Compound & Symmetry & Case & Functional & Volume per atom [Å^3/atom] & observed \\
\hline
γ-Y2Si2O7 & P21/c, No. 14 & - & r2SCAN & 12.9 & Y2Si2O7 (C2/m): volume = 12.92 Å³/atom (280 K, diffraction) \\
TeSe2 & C2/m, No. 12 & -1% uniaxial strain along [001] & r²SCAN+D4 & 28.6 & - \\
Zn3Y & Pm-3m, No. 221 & - & PBEsol & 18.4 & Zn3Y (Pnma): volume = 18.62 Å³/atom (diffraction) \\
Ga6PtNiCo4 & I4/mmm, No. 139 & at 15 GPa & PBEsol & 11.3 & - \\
SiO2 & R32 & at 20 GPa & non-SCC DFTB (tight binding) & 11.3 & SiO2 (P3221) at ambient pressure: volume = 12.55 Å³/atom (diffraction) \\
Rh5Ta3 & Cmmm, No. 65 & -0.8% biaxial strain in the (001) plane & HSE06 & 15.0 & - \\
AlMo4 & I4/m, No. 87 & - & PBEsol & 15.1 & - \\
SrAu2Zn & R-3m & - & r²SCAN+D3(BJ)-ATM & 23.1 & - \\
ordered Cd0.6Zn0.4Se0.4Te0.6 & R3m, No. 160 & -1.5% biaxial strain in the (0001) plane & Stillinger-Weber (force field) & 28.6 & - \\
AlCuNiHf & Imm2, No. 44 & - & PBEsol & 14.0 & - \\
ordered Mg0.75Zn0.25Te & P-43m, No. 215 & - & r2SCAN & 32.5 & - \\
MgCd2S3 & Immm & - & HSE06 & 19.4 & - \\
ZnAg5 & P-6m2, No. 187 & - & LDA & 15.7 & - \\
Ti3S2Se4 & P-3m1, No. 164 & - & rVV10 & 21.4 & - \\
ordered AlP0.5Sb0.5 & R3m, No. 160 & at 3 GPa & PBEsol & 23.6 & - \\
ordered Ge0.5SiSn0.5C & P3m1, No. 156 & - & PET-MAD-S 1.6 (machine-learned potential) & 15.5 & - \\